Q: What does PW91 give for the trigonal CaCd2As2(11-20) surface (P-3m1) (4.5 Å thick film)?
A: The calculated min. direct gap is 1.065 eV.

Q: What does HSE06@PBE give for the (110) surface of CaF2 (Fm-3m) (9.4 Å film)?
A: The calculated min. direct gap is 7.633 eV.
When bulk CaF2 (fluorite, Fm-3m) is measured, the smallest direct gap is 11.7 eV (single crystal, Γ15-Γ1 interband transition, above exciton peak, reflection spectra).

Task: estimate the HSE06@PBE result for the (001) facet of cubic Na3SbS4 (sodium thioantimonate) (I-43m) (14.2 Å thick film).
Answer: calculated min. direct gap 3.131 eV

Q: What does GGA-PBEsol give for the trigonal Ga2AlP2As(11-20) surface (P3m1) (7.8 Å thick film)?
A: The calculated min. direct gap is 1.419 eV.

Task: estimate the HSE result for a sheet of WMoSe4 (C2/m) (2 layers).
Answer: calculated min. direct gap 1.825 eV
Experiment gives bulk WMoSe4 (alloy, P63/mmc) a smallest direct gap of 1.56 eV (optical absorption at room temperature).

Task: estimate the GLLB-SC result for the (110) surface of chalcopyrite ZnSnP2 (I-42d) (4.0 Å film).
Answer: calculated min. direct gap 2.483 eV
In the lab, bulk ZnSnP2 (chalcopyrite, I-42d) shows a band gap of 1.64 eV (photoelectrochemical measurement).

Q: What does HSE give for the (10-10) surface of wurtzite AlAs (P63mc) (13.9 Å film)?
A: The calculated min. direct gap is 2.383 eV.
In the lab, bulk AlAs (phase not stated) shows a smallest direct gap of 3.05 eV (4 K).

Q: What does PBE+D3(BJ) give for a sheet of tetradymite-type Sb2SeTe2 (3-layer stack)?
A: The calculated min. direct gap is 0.259 eV.
Experimentally, bulk Sb2SeTe2 (R-3m) has a band gap of 0.34 eV (296 K, optical transmission).

Task: estimate the HSE result for tetragonal SnSi2Ge3 (I-4m2).
Answer: calculated min. direct gap 0.873 eV

Q: What does HSEsol give for rhombohedral BiSbSe3 (R3m)?
A: The calculated min. direct gap is 0.479 eV.

Q: What does PBE+D3 give for Sb2S3 (Pnma)?
A: The calculated min. direct gap is 1.234 eV.
In the lab, Sb2S3 (Pnma) shows a smallest direct gap of 1.72 eV (single crystal, direct, optical absorption).

Task: estimate the optB88-vdW result for a sheet of monoclinic NbS2Cl2 (C2/m) (2-layer stack).
Answer: calculated min. direct gap 1.381 eV

Task: estimate the HSE result for the monoclinic ordered Sc0.5In0.25Ga0.25N(010) surface (P2_1/m) (7.9 Å thick film).
Answer: calculated min. direct gap 1.639 eV

Task: estimate the HSE06@PBE result for the 4H-zinc sulphide(11-20) surface (9.5 Å thick film).
Answer: calculated min. direct gap 3.784 eV
As measured, bulk ZnS (4H, P63mc) has a band gap of 3.85 eV.

Task: estimate the HSE06@PBE result for the (11-20) facet of rhombohedral CaCN2 (calcium cyanamide) (R-3m) (5.6 Å thick film).
Answer: calculated min. direct gap 3.773 eV

Task: estimate the HSE06@PBE result for MoSeTe (R3m).
Answer: calculated min. direct gap 1.787 eV

Task: estimate the HSEsol result for a sheet of rhombohedral PbSnBr6 (R3) (2-layer stack).
Answer: calculated min. direct gap 2.595 eV

Q: What does HSE give for the rhombohedral ordered Sn0.5Ge0.25Si0.25(11-20) surface (R3m) (4.3 Å thick hydrogen-passivated film)?
A: The calculated min. direct gap is 2.650 eV.

Task: estimate the r²SCAN+SOC result for the cubic InBTeF4(110) surface (F-43m) (5.4 Å thick film) (remark: doubtful: the cells may differ in a second way, such as a distortion that only some of them made, so their differences needn't come from the stated change).
Answer: calculated min. direct gap 0.970 eV

Q: What does r²SCAN give for the (100) surface of CdBiS2Br (C2/m) (13.2 Å film)?
A: The calculated min. direct gap is 1.109 eV.

Task: estimate the GGA-PBE result for the tetragonal K2NaCl3(110) surface (I4/mmm) (9.3 Å thick film).
Answer: calculated min. direct gap 4.808 eV

Q: What does r²SCAN give for the (010) facet of orthorhombic AgCuS (silver copper sulfide) (Pnma) (7.9 Å thick film)?
A: The calculated min. direct gap is 1.892 eV.
Experiment gives bulk AgCuS (room-temperature orthorhombic (beta), Cmc21) a band gap of 0.9 eV (optical diffuse reflectance).

Task: estimate the HSE06@PBE result for a sheet of monoclinic ordered Al0.5In0.25Ga0.25Te0.25Se0.75 (Cm) (1 monolayer).
Answer: calculated min. direct gap 2.532 eV

Task: estimate the rev-vdW-DF2 result for a sheet of monoclinic PbSnO2 (P2_1/m) (1 monolayer).
Answer: calculated min. direct gap 2.552 eV